Simulation summary

[RPA@PBEsol] tetragonal Al3Fe4Si in P4/mmm, tetragonal (remark: doubtful: it includes the strain energy of another functional's geometry): E_f = -0.28 eV atom⁻¹
[PET-MAD-S 1.6 (machine-learned potential)] trigonal InHgCsBr6 in P312, trigonal: stiffness matrix element C44 = 6.92 GPa, Poisson's ratio (Voigt–Reuss–Hill average) = 0.359, isotropic aggregate VP = 2.403 km s⁻¹, polycrystalline transverse sound velocity = 1.126 km s⁻¹, ΘD (elastic) = 110.4 K
[PBEsol] V2Ni5Pd in I4/mmm: DOS near EF (about ±0.4 eV) = 1.129 states/eV per atom, spin polarisation near the Fermi level = 57.66 %, Voigt–Reuss–Hill shear modulus = 101.0 GPa, Hill-averaged Young's modulus = 263.9 GPa, highest Γ-point phonon frequency of the simulation cell = 293.7 cm^-1, maximum atom-resolved spin moment = 0.928 μB
[MACE-MPA-0 (machine-learned potential)] Ca2O2Cl3 in C2/m, -2% uniaxial strain along [100] (remark: doubtful: it relaxed to a cell whose proportions differ from the given one's by over 8%): lowest q = 0 optical phonon frequency ν_opt (minus sign if imaginary) = 82.78 cm^-1
[PBEsol] tetragonal Ni2Pt2Co in I4mm, tetragonal: E_f = -0.05 eV atom⁻¹
[HSE06] tetragonal HgMgSe2 in I-42d, tetragonal, +2% uniaxial strain along [001]: lowest q = 0 optical phonon frequency ν_opt (minus sign if imaginary) = 32.63 cm^-1
[HSE12] CoRh in Amm2 (remark: doubtful: the cell isn't fully relaxed): calculated bandgap = 0.00 eV
[GFN1-xTB (tight binding)] monoclinic SnSi6C in Pm, monoclinic, -2.25% biaxial strain in the (100) plane: lowest q = 0 optical phonon frequency ν_opt (minus sign if imaginary) = -40.81 cm^-1
[PBEsol] hcp gold: phonon-limited in-plane resistivity ρab at 300 K = 2.863 micro-ohm cm, phonon-limited resistivity along the c axis at 300 K = 3.101 micro-ohm cm, electron-phonon coupling strength λ = 0.207, electronic MFP λe (T = 300 K) = 29.38 nm [experimental value: Au (Fm-3m): resistivity 2.19 μΩ cm (annealed), electron–phonon coupling constant 0.13 (femtosecond pump-probe reflectivity); Au (fcc, Fm-3m): resistivity 2.2 μΩ cm (293 K)]
[HSE06] monoclinic W2HfC2 in C2/m, monoclinic: calculated bandgap = 0.00 eV
[BEEF-vdW] D019 Co3W in P6_3/mmc, hexagonal, -2% uniaxial strain along [0001]: DOS near EF (about ±0.2 eV) = 0.597 states/eV per atom, spin polarisation near the Fermi level = -33.22 %, maximum atom-resolved spin moment = 0.392 μB
[PBEsol] MoFe3Si2 in P4/mmm, +1.6% uniaxial strain along [001], other dimensions held: lowest q = 0 optical phonon frequency ν_opt (minus sign if imaginary) = 138.1 cm^-1
[TM] tetragonal AlGa2InP4 in P-4m2, tetragonal: calculated Eg (direct) = 1.416 eV
[PBEsol] orthorhombic ZnMgTe2 in Pmc2_1, orthorhombic, -2.4% biaxial strain in the (100) plane: volume = 29.9 Å³ per atom
[PBEsol] orthorhombic Ga3Au6Nb2Ta in Cmmm, orthorhombic: E_f = -0.15 eV atom⁻¹
[PET-MAD-S 1.6+D3(BJ) (machine-learned potential)] monoclinic silicon monophosphide (SiP) in C2/m, monoclinic, -1.5% uniaxial strain along [010]: volume = 19.9 Å³ per atom [experimental value: unstrained SiP (Cmc21): volume 20.64 Å³/atom (293 K, diffraction)]
[PBEsol] triclinic GaAlBeTe3Se in P1, triclinic: isotropic aggregate VP = 3.822 km s⁻¹, polycrystalline transverse sound velocity = 2.241 km s⁻¹, ΘD (elastic) = 248.3 K
[r²SCAN+D3(BJ)] tetragonal La2Cu2Sb2N in I4/mmm, tetragonal: E_f = -0.63 eV atom⁻¹
[PBEsol] trigonal Zr2Y3N4 in P-3m1, trigonal: lowest q = 0 optical phonon frequency ν_opt (minus sign if imaginary) = 61.09 cm^-1
[vdW-DF3-opt1] SiTe2 in Ibam, +1.5% biaxial strain in the (001) plane, other dimensions held: lowest q = 0 optical phonon frequency ν_opt (minus sign if imaginary) = 43.81 cm^-1
[G0W0+BSE] BeTe in P-3m1: refractive index at λ = 589 nm from the Bethe–Salpeter equation = 2.787 [experimental value: BeTe (F-43m): refractive index 2.65 (at 589 nm)]
[PBEsol] tetragonal Mn2La2O3Se2 in I4/mmm, tetragonal: total magnetic moment per atom = 0.00 Bohr magnetons per atom
[HSE06] monoclinic bismuth sulphide (Bi2S3) in C2/m, monoclinic: calculated Eg (direct) = 1.284 eV [experimental value: Bi2S3 (Pnma): smallest direct gap 1.7 eV (electrodeposited film)]
[SevenNet-l3i5 (machine-learned potential)] triclinic SnTlAgCl3F3 in P1, triclinic: Voigt–Reuss–Hill shear modulus = 3.47 GPa, Hill-averaged Young's modulus = 9.32 GPa, highest Γ-point phonon frequency of the simulation cell = 471.8 cm^-1, energy relative to the composition-weighted average of AgTlSnF6 and AgTlSnCl6 in their P312 forms = -12.83 meV atom⁻¹, Poisson's ratio (Voigt–Reuss–Hill average) = 0.344, isotropic aggregate VP = 1.865 km s⁻¹
[PET-MAD-S 1.6 (machine-learned potential)] monoclinic In2Mg in C2/c, monoclinic (remark: doubtful; without LO-TO splitting): highest Γ-point phonon frequency = 192 cm^-1
[r²SCAN] chalcopyrite CuGaTe2 in I-42d, +3% uniaxial strain along [100], other dimensions held (remark: without LO-TO splitting): highest Γ-point phonon frequency = 197 cm^-1
[PBEsol] Ca3IrC4 in C2/m: lowest q = 0 optical phonon frequency ν_opt (minus sign if imaginary) = 103.5 cm^-1
[r²SCAN+rVV10] monoclinic Ti2Zr2Se7S in Cm, monoclinic: E_f = -1.46 eV atom⁻¹
[GLLB-SC] rhombohedral CaSrS2 in R-3m, rhombohedral: harmonic average of the effective mass of holes over crystal directions = 0.642 m_e
[PET-MAD-S 1.6+D3(BJ) (machine-learned potential)] rhombohedral ZnCd4Mg2Te7 in R3m, rhombohedral: Voigt–Reuss–Hill shear modulus = 13.43 GPa, Hill-averaged Young's modulus = 36.25 GPa, stiffness matrix element C11 = 61.81 GPa, stiffness matrix element C12 = 30.36 GPa, stiffness matrix element C13 = 27.41 GPa, stiffness matrix element C33 = 67.49 GPa
[mTASK] anatase-type ZrO2 in I41/amd: calculated Eg (direct) = 5.627 eV [experimental value: ZrO2 (monoclinic, P21/c): smallest direct gap 5.3 eV (electron energy loss spectroscopy)]
[PBEsol] bcc aluminium: volume = 16.5 Å³ per atom [experimental value: Al (Fm-3m): volume 16.41 Å³/atom (diffraction)]